First-principles data

Cu$_{2}$ZrSe$_{2}$Te (space group Imm2, #44) by r2SCAN (remark: doubtful) => electron effective mass m* 1.33 m_0
SnGeSi$_{4}$ (space group P-3m1, #164) by r2SCAN => atomic volume 22.7 A^3/atom
TaHf7N4 (space group P3m1), on the lattice of TaNb7N4 by mBEEF => density of states within about 0.4 eV of the Fermi energy 0.539 states/eV per atom
α-krypton difluoride, pressurized to 4 GPa by DD-r2SCANH => calculated band-gap energy 7.36 eV
Rb$_{4}$K$_{8}$SbAsBi$_{2}$ (space group Imm2, #44), pressurized to 1 GPa by MACE-MPA-0 (machine-learned potential) => atomic volume 42.2 A^3/atom
SrCrF$_{6}$ (space group Fm-3m, #225) by r2SCAN (remark: without LO-TO splitting) => highest phonon wavenumber at q = 0 (without LO–TO splitting) 682 cm⁻¹
Ti$_{2}$NiF$_{9}$ (space group P-3m1, #164) by PBEsol (remark: doubtful) => density of states within about 0.4 eV of the Fermi energy 0.697 states/eV per atom, spin polarisation in the vicinity of the Fermi level 1.30 %
Ag$_{7}$In (space group Fm-3m, #225) by SCAN+rVV10 (remark: doubtful: the k-mesh, or the interpolation on it, may be too coarse) => density of states within about 0.2 eV of the Fermi energy 0.191 states/eV per atom
TlVF$_{8}$ (space group Amm2, #38), [001] axis strained uniaxially by +2% by WC => hole eff. mass (directional harmonic avg.) 1.044 m_0
Nb$_{2}$WMo$_{4}$ (space group Fmm2, #42) by LDA => density of states within about 0.2 eV of the Fermi energy 0.560 states/eV per atom
Sr5Se2S2Te (space group Immm) by PET-OMat-S (machine-learned potential) (remark: without LO-TO splitting) => highest phonon wavenumber at q = 0 (without LO–TO splitting) 222 cm⁻¹
C$_{26}$H$_{10}$F$_{2}$N$_{4}$S$_{2}$ (space group P-1, #2) by rVV10 (remark: doubtful) => hole eff. mass (directional harmonic avg.) 1.931 m_0
orthorhombic MnCoSi (space group Pnma) by MS1 => density of states within about 0.4 eV of the Fermi energy 0.405 states/eV per atom, spin polarisation in the vicinity of the Fermi level -36.40 %, maximum atom-resolved spin moment 3.173 μ_B [experiment: ordered moment = 3 μB (TiNiSi type, for Mn, approximate)]
HfZrSe$_{2}$Te$_{2}$ (space group P-3m1, #164), +0.5% (0001) biaxial strain by SCAN => calculated band-gap energy 0.00 eV
InGa2AlP2N2 (space group P2), +1% uniaxial strain along [010] by PBEsol => atomic volume 16.3 A^3/atom
Zr3O (space group P6322), -1.5% biaxial strain in the (11-20) plane by r2SCAN => c 5.119 Å, density 6.800 g/cm3, mean distance to the closest neighbouring atom 2.250 Å, minimum distance from Zr to its nearest neighbors 2.249 Å, distance from zirconium to the furthest atom in its first coordination sphere 2.288 Å, strain perpendicular to the (11-20) plane 1.411 % [experiment: Zr3O (P6322): a = 5.617, c = 5.185 Å (powder, doped, neutron diffraction)]
W2Au (space group I4/mmm) by PET-OMat-S (machine-learned potential) => atomic volume 16.5 A^3/atom
SnSi$_{3}$O$_{6}$ (space group R3, #146) by rev-vdW-DF2 (remark: doubtful: two programs disagree under rev-vdW-DF2) => hole eff. mass (directional harmonic avg.) 0.545 m_0
C$_{8}$H$_{7}$ClO$_{2}$Ru (space group P-1, #2) by HSE06+D3(BJ) (remark: doubtful) => electron effective mass m* 3.15 m_0
Rb$_{2}$PuO$_{2}$Cl$_{4}$ (space group C2/m, #12), +1.6% (001) biaxial strain by mBEEF => atomic volume 28.3 A^3/atom [experiment: unstrained Rb2PuO2Cl4 (C2/m): volume = 26.12 Å³/atom (100 K, diffraction)]
UPd2Si2 (space group I4/mmm), +3.6% biaxial strain in the (001) plane, other dimensions held by LDA (remark: doubtful: the result may have an error that comes from the set-up or the analysis) => maximum atom-resolved spin moment 1.933 μ_B [experiment: unstrained UPd2Si2 (ThCr2Si2 type, I4/mmm): ordered moment = 1.9 μB (for U, 8 K, elastic neutron scattering)]
C$_{2}$H$_{6}$Zn (space group P2$_{1}$/c, #14) by GW (G0W0 from r2SCAN) => calculated band-gap energy 6.82 eV
Ba$_{3}$SiN$_{3}$ (space group R-3, #148) by HSE06 => calculated min. direct gap 0.436 eV
SSeSn₆Te₄ (space group #8) by r2SCAN => formation energy per atom -0.30 eV atom⁻¹